Formula, Space group, Case, Method, Remark, Result, experiment
γ-TiCu, P4/nmm, "(100) surface, 6.2 Å film", PW91, -, E_surf 2.25 J m⁻², -
CoSiW(100) surface, Pnma, 9.0 Å thick film, DFT-PBEsol, -, E_surf 3.56 J m⁻², -
N2OTi2(010) surface, Cc, 10.2 Å thick film, DFT-r2SCAN, -, E_vac − E_VBM 6.50 eV, -
hexagonal O3W, P6/mmm, -, PET-MAD-S 1.6 (machine-learned potential), -, volume 14.9 Å³ per atom, volume 14.99 Å³/atom (diffraction)
GeO8Si2Sn, P1, -, DFT-PBE, doubtful, hole effective mass (harmonic mean over directions) 2.400 m0, -
alpha-Sn(311) surface, -, "film thickness: 12.0 Å, termination: H", PBE+D3, -, calculated lowest direct band-gap energy E_dir 0.321 eV, "bulk Sn (α, Fd-3m): band gap 0.0 eV (0 K)"
SnGe7C4, P3m1, -, DFT-PBE, doubtful, density of states N(E) averaged over approximately EF ± 0.4 eV 0.158 states/eV per atom, -
MgPbSe2, R-3m, -, DFT-PBEsol, -, calculated band-gap energy 0.71 eV, -
C3NbTaTi, Imm2, "neutral vacancy on the carbon sublattice (V_C) (site 2 of 3), 30 atoms per supercell", vdW-DF-cx, -, density of states N(E) averaged over approximately EF ± 0.4 eV 0.309 states/eV per atom, -
CuNi(11-20) surface, P-6m2, 7.4 Å thick film, optB88-vdW, doubtful, magnetic moment 0.17 Bohr magnetons per atom, -
C11b Al2Fe(110) surface, -, 10.5 Å thick film, MEAM (force field), -, E_surf 1.06 J m⁻², -
BrInO3Sn, Pmmm, "substitutional antimony impurity at the tin site (Sb_Sn), 1 in every 4 substituted", DFT-PBEsol, -, energy of substitution 0.24 eV, -
RuIr, P-6m2, "(11-20) surface, 9.5 Å film", DFT-PBEsol, -, average nearest-neighbour interatomic distance 2.584 Å; slab thickness between the outermost nuclei 7.866 Å; shortest interatomic distance 2.556 Å, -
Mo2W, -, "(010)-cut slab, parent-cubic {110} orientation, with a thickness of about 9 Å", DFT (LDA), -, work function 4.95 eV, -
MoAl12, Im-3, "neutral Al vacancy, 26-atom cell", DFT-PBEsol, -, average displacement of first-nearest-neighbor atoms away from the defect site -0.029 Å; displacement d_max of the most displaced host atom 0.267 Å, -
ordered Cs0.2K0.8(010) surface, C2/m, 7.4 Å thick film, DFT-r2SCAN, -, DOS(EF) 0.787 states/eV per atom, -